Calculated properties

Within DFT-LDA, Mo2N (I41/amd) (+2% uniaxial strain along [001], other dimensions held) is found to have a N(E) within ~0.2 eV of EF of 0.671 states/eV per atom and a uniaxial stress (tension positive) of 8.485 GPa.
monoclinic Pd₇Ga₃ (C2/m, no. 12) (-3% biaxial strain in the (001) plane) was studied in r²SCAN, where its a-axis length equals 13.21 Å, its cell length b equals 3.946 Å, its c-axis lattice parameter equals 5.677 Å, its mass density equals 11.02 g/cc, its mean nearest-neighbor separation equals 2.492 Å and its shortest center-to-vertex distance in the Ga coordination polyhedron equals 2.468 Å. Experimentally, Pd7Ga3 (C2/m) has a = 13.595, b = 4.055, c = 5.443 Å (powder XRD, on the paper's own axes).
Within PET-MAD-S 1.6 (machine-learned potential), stishovite-type beryllium fluoride is found to have a heat of formation of -3.27 eV/atom. In experiments on BeF2 (phase not stated), the formation enthalpy is -1027 kJ/mol (298 K).
SiGe (P3m1) (+1.2% biaxial strain in the (0001) plane) was studied in Tersoff (force field), where its lowest optical-branch frequency at the BZ center (negative for an imaginary mode) equals 97.03 1/cm.
Within DFT-LDA, hexagonal SbNbS₄ (P6̄m2, no. 187) is found to have a volume per atom of 19.4 A^3/atom.
rhombohedral Sb₃As (R3̄m, no. 166) (+3% biaxial strain in the (0001) plane) was studied in PET-OMAD-S (machine-learned potential), where its volume per atom equals 28.5 A^3/atom.
trigonal Zn₃SSeTe (P3m1, no. 156) was studied in r²SCAN, where its calculated Eg (direct) equals 0.867 eV.
Within RPBE, monoclinic ScInAlN₃ (Cm, no. 8) (remark: doubtful: it includes the strain energy of another functional's geometry) is found to have a heat of formation of -0.79 eV/atom.
Within GGA-PBE, trigonal HfTa₃C₂N₂ (P3m1, no. 156) (-1.6% uniaxial strain along [0001]) is found to have an a-axis length of 3.100 Å, a c-axis lattice parameter of 11.18 Å, a mass density of 13.80 g/cc, a mean nearest-neighbor separation of 2.260 Å, a shortest center-to-vertex distance in the C coordination polyhedron of 2.226 Å and a longest C–X distance (X = first-shell neighbor) of 2.297 Å.
cubic KRbAu₂ (Fm3̄m, no. 225) (-0.8% biaxial strain in the (001) plane) was studied in PBEsol+D3, where its lowest optical-branch frequency at the BZ center (negative for an imaginary mode) equals 54.21 1/cm.
Within mBJ, monoclinic MgCdZn₄O₆ (Cm, no. 8) is found to have a hole eff. mass (directional harmonic avg.) of 1.159 m0.
cubic MgCu₃O₄ (P4̄3m, no. 215) (at 12 GPa) was studied in DFT-LDA, where its net spin moment equals 0.00 Bohr magnetons per atom.